{"compound": "Cd1 K1 Sb1", "space_group": "P4/nmm", "method": "DFT (PBEsol)", "volume [Å³/atom]": 31.1}
{"compound": "Ta1 W3", "space_group": "Ama2", "method": "DFT (PBE)", "volume [Å³/atom]": 16.9}
{"compound": "ordered NiGe₀.₂₅Si₀.₇₅", "space_group": "Pm", "system": "-0.75% uniaxial strain along [001]", "method": "MACE-MPA-0 (machine-learned potential)", "volume [Å³/atom]": 12.5}
{"compound": "cubic perovskite PbHfO₃", "method": "r2SCAN meta-GGA", "volume [Å³/atom]": 14.0, "observed": "PbHfO3 (Pbam): volume = 13.97 Å³/atom (diffraction)"}
{"compound": "F5 Li2 Nb1 O1", "space_group": "P3₁", "method": "SevenNet-l3i5+D3(BJ) (machine-learned potential)", "volume [Å³/atom]": 11.1}
{"compound": "ordered Sc₀.₈In₀.₂N", "space_group": "R3̄m", "method": "DFT (PBEsol)", "volume [Å³/atom]": 11.4}
{"compound": "Se2 Si1", "space_group": "P3₂21", "method": "DFT-LDA", "volume [Å³/atom]": 24.0, "observed": "Se2 Si1 (Ibam): volume = 28.25 Å³/atom (diffraction)"}
{"compound": "zinc-blende GaBi", "system": "+1% uniaxial strain along [110]", "method": "DFT (PBEsol)", "volume [Å³/atom]": 31.8}
{"compound": "Ca1 Ga2", "space_group": "P6/mmm", "method": "SevenNet-0 (machine-learned potential)", "volume [Å³/atom]": 22.9}
{"compound": "Bi1 O6 Pb2 Ta1", "space_group": "Pmm2", "method": "rev-vdW-DF2", "volume [Å³/atom]": 17.0}
{"compound": "Cu2 Ni1 Zn1", "space_group": "P4/mmm", "method": "MACE-MPA-0 (machine-learned potential)", "volume [Å³/atom]": 12.1, "observed": "volume = 12.01 Å³/atom (diffraction)"}
{"compound": "Fe1 Ge2 La1 Pd1", "space_group": "F222", "method": "DFT (PBEsol)", "volume [Å³/atom]": 18.2}
{"compound": "Pt1 S1 Se3 Ti1", "space_group": "P3m1", "method": "PBE+D3(BJ)", "volume [Å³/atom]": 20.2}
{"compound": "Ta3W2Cr3N4", "space_group": "P4mm", "system": "at 2 GPa", "method": "DFT (PBE)", "volume [Å³/atom]": 11.4}
{"compound": "MgYLuO4", "space_group": "I4mm", "method": "DFT (PBEsol)", "volume [Å³/atom]": 11.5}
{"compound": "Hg2 I1 P1", "space_group": "R3m", "system": "-2.4% uniaxial strain along [11-20]", "method": "PBE+D3(BJ)", "volume [Å³/atom]": 31.5}
{"compound": "Fe1 Ni3", "space_group": "I4/mmm", "method": "EAM (force field)", "volume [Å³/atom]": 10.5, "observed": "Fe1 Ni3 (Pm-3m): volume = 11.14 Å³/atom (diffraction)"}
{"compound": "ordered Cs₀.₅Na₀.₅F", "space_group": "R3̄m", "system": "+1.5% biaxial strain in the (0001) plane", "method": "revPBE", "volume [Å³/atom]": 22.1}
{"compound": "Fe1 Ge3 Tb2", "space_group": "Pnma", "method": "DFT (PBE)", "volume [Å³/atom]": 19.6}
{"compound": "Cu1 H2 Li1", "space_group": "R3̄m", "system": "started as R-3m", "method": "MACE-MPA-0 (machine-learned potential)", "volume [Å³/atom]": 9.4}
{"compound": "Ga2AlP3", "space_group": "P3m1", "system": "+2% biaxial strain in the (0001) plane", "method": "CHGNet 0.3.0 (machine-learned potential)", "volume [Å³/atom]": 21.2}
{"compound": "Hf1 O6 Pb2 Sn1", "space_group": "P4/mmm", "system": "at 16 GPa", "method": "DFT (PBEsol)", "volume [Å³/atom]": 12.7}
{"compound": "ordered PdGe₀.₂₅Si₀.₇₅", "space_group": "Pm", "method": "MACE-MPA-0 (machine-learned potential)", "volume [Å³/atom]": 15.1}
{"compound": "C2 Hf2 N1 Zr1", "space_group": "I4mm", "method": "PET-MAD-S 1.6 (machine-learned potential)", "volume [Å³/atom]": 12.4}
{"compound": "Fe6CoNi5", "space_group": "P4/mmm", "system": "+3% biaxial strain in the (001) plane", "method": "DFT (PBEsol)", "volume [Å³/atom]": 11.0}
{"compound": "N3 Nb1 Ta2", "space_group": "P3", "system": "-2.4% uniaxial strain along [11-20]", "method": "r2SCAN meta-GGA", "volume [Å³/atom]": 11.3}
{"compound": "vacancy-ordered double perovskite Cs₂TeCl₆", "method": "r2SCAN meta-GGA", "volume [Å³/atom]": 32.8, "observed": "volume = 31.69 Å³/atom (diffraction)"}
{"compound": "LiNbO3-type ZnTiO3", "space_group": "R3c", "method": "rigid-ion Morse (force field)", "volume [Å³/atom]": 10.1}
{"compound": "MnP-type PtGe", "space_group": "Pnma", "system": "+1.5% biaxial strain in the (001) plane", "method": "DFT-LDA", "volume [Å³/atom]": 16.0, "observed": "unstrained PtGe (Pnma): volume = 16.14 Å³/atom (diffraction)"}
{"compound": "Hg1 Se1 Te1 Zn1", "space_group": "Pmm2", "system": "+1.5% biaxial strain in the (001) plane", "method": "Stillinger-Weber (force field)", "volume [Å³/atom]": 28.3}
{"compound": "Ag1 O6 Sc1 V2", "space_group": "P4/mmm", "method": "DFT (PBEsol)", "volume [Å³/atom]": 10.4}
{"compound": "Ge1 Hf1 O8 Ti1 Zr1", "space_group": "I4̄", "system": "+2.4% biaxial strain in the (001) plane", "method": "DFT (PBEsol)", "volume [Å³/atom]": 10.7}